Ir₂Mg₄GeSi in P6̄m2, No. 187, Sb(Ge), 1 in 4 / r2SCAN / density of states within about 0.4 eV of the Fermi energy: 0.212 states/eV per atom
TaRuPtPd in Pmmm, neutral Ta vacancy, 32-atom cell / r2SCAN / density of states within about 0.4 eV of the Fermi energy: 0.770 states/eV per atom
dihafnium silicide (Hf₂Si) in I4/mcm, No. 140, Pb(Hf), 1 in 16 / r2SCAN / density of states within about 0.4 eV of the Fermi energy: 0.428 states/eV per atom
GdH3 in P-3c1, neutral Li interstitial, 24-atom cell / SOGGA / density of states within about 0.4 eV of the Fermi energy: 0.251 states/eV per atom / total spin moment m_s of the cell: 41.88 μB / largest local magnetic moment (spin contribution): 6.785 μB
TaHf₂S₄Se₂ in P3m1, No. 156, neutral Ta(Hf) (next to 6 S), 36-atom cell / HSE06 / density of states within about 0.4 eV of the Fermi energy: 0.285 states/eV per atom
alpha-CrSr₂O₄ in I4/mmm, No. 139 / v2-sregTM / density of states within about 0.4 eV of the Fermi energy: 0.352 states/eV per atom / electron spin polarization in an energy window around E_F: 99.19 % / largest local magnetic moment (spin contribution): 1.864 μB
AgAu₅Ba₈ in I4̄, No. 82, neutral V(Ba) (next to 1 Ag and 2 Au), 28-atom cell / HSE06 / density of states within about 0.4 eV of the Fermi energy: 0.620 states/eV per atom
Sr2Rh4ZnSn3 in P-4m2, Al substituting for Sn (5-fold site), 16.7% Al / PBEsol / density of states within about 0.4 eV of the Fermi energy: 0.450 states/eV per atom
Y₈C₃NS₄ in R3̄m, No. 166 / HISS / density of states within about 0.4 eV of the Fermi energy: 0.124 states/eV per atom
Hf2S in P63/mmc, Pd substituting for Hf, 1 in 16 / HSE06 / density of states within about 0.4 eV of the Fermi energy: 0.318 states/eV per atom
Cu₃Pd₈ in C2/m, No. 12, Zn(Cu) (next to 1 Cu and 11 Pd), 1 in 9 / r2SCAN / density of states within about 0.4 eV of the Fermi energy: 1.111 states/eV per atom
HfZr5P6 in C2/m, Ti substituting for Zr (site 3 of 3), 1 in 15 / AM05 / density of states within about 0.4 eV of the Fermi energy: 0.521 states/eV per atom
Cu3Nb2O8 in P-1 / AM05 (remark: not the ground state) / density of states within about 0.4 eV of the Fermi energy: 0.420 states/eV per atom / electron spin polarization in an energy window around E_F: -12.30 % / largest local magnetic moment (spin contribution): 0.477 μB [experiment: ordered moment 0.89 μB (triclinic, polar helicoidal magnetic phase, powder, for Cu, 1.6 K)]
Mn5Si3-type Zr₅Si₃ in P6₃/mcm, No. 193, Pb(Si), 16.7% Pb / HSE06 / density of states within about 0.4 eV of the Fermi energy: 0.393 states/eV per atom
1T-silicon ditelluride, Pb(Si), 1 in 9 / vdW-DF-C09 / density of states within about 0.4 eV of the Fermi energy: 0.446 states/eV per atom
Al₁₁FeLa in P1̄, No. 2 / HSE06 / density of states within about 0.4 eV of the Fermi energy: 0.366 states/eV per atom
Sn₃Y₂Sb in I4₁/amd, No. 141, neutral V(Y), 24-atom cell / LDA / density of states within about 0.4 eV of the Fermi energy: 0.507 states/eV per atom
Ti₂STe₃ in Pm, No. 6, Bi(Te) (site 2 of 3), 1 in 12 / vdW-DF-cx / density of states within about 0.4 eV of the Fermi energy: 0.508 states/eV per atom
Hf₃Se₂Te₄ in P3m1, No. 156, neutral V(Se) (site 1 of 2), 36-atom cell / v2-sregTM (remark: doubtful) / density of states within about 0.4 eV of the Fermi energy: 0.307 states/eV per atom
Rh3AuZn4 in Pmmm, Ni substituting for Zn (next to 4 Au and 4 Rh), 1 in 16 / HISS / density of states within about 0.4 eV of the Fermi energy: 0.253 states/eV per atom
ZrIr2Cu in P4/mmm, Au substituting for Ir, 6.25% Au / HSE06 / density of states within about 0.4 eV of the Fermi energy: 0.461 states/eV per atom
Sc4AgZn2In in R-3m, Mg substituting for Zn, 1 in 8 / LDA / density of states within about 0.4 eV of the Fermi energy: 0.924 states/eV per atom
VTi₂WO₈ in Cmmm, No. 65, N(O) (next to 2 Ti and 1 V), 1 in 16 / r²SCAN+D3(BJ) (remark: not the ground state) / density of states within about 0.4 eV of the Fermi energy: 0.267 states/eV per atom / electron spin polarization in an energy window around E_F: 54.19 % / total spin moment m_s of the cell: 4.999 μB / largest local magnetic moment (spin contribution): 1.774 μB
Ga₂PdCo₂IrMn₂ in P4̄m2, No. 115 / PBEsol / density of states within about 0.4 eV of the Fermi energy: 0.470 states/eV per atom / electron spin polarization in an energy window around E_F: 40.42 % / largest local magnetic moment (spin contribution): 3.168 μB